DFT results

| Compound | Symmetry | Case | Functional | Remark | Result | experimental value |
|---|---|---|---|---|---|---|
| Cu2CrS4 | P-42m | - | DFT-HSE06 | - | calculated band gap 1.09 eV | - |
| Rh6In3B2Sn2 | P-62m | neutral tin-on-indium antisite defect (Sn_In), 26-atom cell | DFT-r2SCAN | - | density of states within about 0.4 eV of the Fermi level 0.302 states/eV per atom | - |
| GaRh2Ta | P4/mmm | neutral vacancy on the rhodium sublattice (V_Rh), 32-atom cell | DFT-PBEsol | - | density of states within about 0.4 eV of the Fermi level 0.510 states/eV per atom | - |
| CaCoF4 | I41/a | (001) surface, 5.5 Å film | DFT-PBEsol | - | surface energy 0.49 J/m2 | - |
| AgAuSb | F-43m | (110) face, 4.5 Å film | DFT-r2SCAN | - | surface energy 0.66 J/m2 | - |
| Y2O3 | R-3c | - | MACE-MPA-0 (machine-learned potential) | - | bulk modulus 134 GPa | Y2O3 (Ia-3): bulk modulus = 145 GPa |
| VRbP2S7 | C2 | bromine at the sulfur position (Br_S) (site 2 of 4), 1 in 28 | DFT-PBEsol | - | net spin moment of the cell 9 μB; largest spin moment on one atom 1.885 μB | - |
| ordered Hf0.5Zr0.25Ti0.25O2 | Pm | neutral vacancy on the hafnium sublattice (V_Hf) (site 1 of 2), 24-atom cell | DFT-PBEsol | - | net spin moment of the cell 4 μB; largest spin moment on one atom 0.741 μB | - |
| ordered Na0.8Li0.2I | R-3m | neutral vacancy on the iodine sublattice (V_I) (site 1 of 3), 30-atom cell | DD-r2SCANH | - | calculated widest gap near the Fermi level 3.226 eV; calculated gap between filled and empty levels 1.392 eV; net spin moment of the cell 1 μB; largest spin moment on one atom 0.024 μB | - |
| PtTi | Pnma | - | TM | doubtful: it includes the strain energy of another functional's geometry | formation energy -0.87 eV/atom | - |
| Pd3Se8 | R-3 | Fe substituting for Pd, 1 in 9 | DFT-r2SCAN | - | lattice constant a 8.820 Å; lattice constant c 10.36 Å; mean distance from the doped site to its 6 nearest neighbours 2.411 Å; change in volume per atom -2.543 % | - |
| CuRuSc4 | P4/mmm | - | DFT-r2SCAN | - | lattice constant a 3.225 Å; lattice constant c 11.58 Å; density 4.751 g/cm³; mean distance to the nearest neighbour 2.765 Å; mean distance from Cu to its 8 nearest neighbours 2.786 Å | - |
| GaMnGe | P4/nmm | tin at the gallium position (Sn_Ga), 1 in 8 | HISS | - | density of states within about 0.4 eV of the Fermi level 0.272 states/eV per atom; spin polarisation near the Fermi level -2.09 %; largest spin moment on one atom 4.324 μB | - |
| ordered Sr0.8Ca0.2Te | I4/mmm | neutral vacancy on the tellurium sublattice (V_Te) (next to 6 Sr), 30-atom cell | DFT-r2SCAN | - | mean outward shift of the defect site's first shell of neighbours -0.048 Å; largest shift of a host atom 0.075 Å | - |
| Ta8AgAu3 | P1 | - | HSE12s | doubtful: it includes the strain energy of another functional's geometry | energy of mixing from Ta2Au and Ta2Ag in the C2/m structure -0.619 meV/atom | - |
| Zr8La | I4/mmm | (001) face, 4.5 Å film | DFT-r2SCAN | - | work function 3.59 eV | - |
| CrMn2SbO6 | P21/c | - | DFT-PBEsol | not the ground state | calculated widest gap near the Fermi level 0.476 eV; calculated gap between filled and empty levels 0.476 eV | - |
| SnMgSb2 | I-42d | (110) face, 6.9 Å film | DFT (LDA) | doubtful: it includes the strain energy of another functional's geometry | surface energy 0.60 J/m2 | - |
| AgPd5Sc4 | P4/mmm | - | rev-vdW-DF2 | doubtful: it includes the strain energy of another functional's geometry | formation energy -0.83 eV/atom | - |
| HfCoSi2 | Cmcm | (001) surface, 5.8 Å film | DFT-HSE06 | - | calculated band gap 0.00 eV | - |
| SnZnIrSr | R3m | - | DFT-PBEsol | - | volume 23.5 Å³/atom | - |
| HgNa4P2 | R-3m | - | DFT-PBEsol | - | volume 25.9 Å³/atom | volume = 26.32 Å³/atom (diffraction) |
| IrRuMoW | Pmmm | neutral vacancy on the iridium sublattice (V_Ir), 32-atom cell, from the pure elements | DFT-HSE06 | doubtful: it includes the strain energy of another functional's geometry | formation energy 4.15 eV | - |
| Nb4Ta3CN6 | I4mm | oxygen at the nitrogen position (O_N) (site 3 of 6), 3.33% O | HSE12 | - | density of states within about 0.4 eV of the Fermi level 0.277 states/eV per atom | - |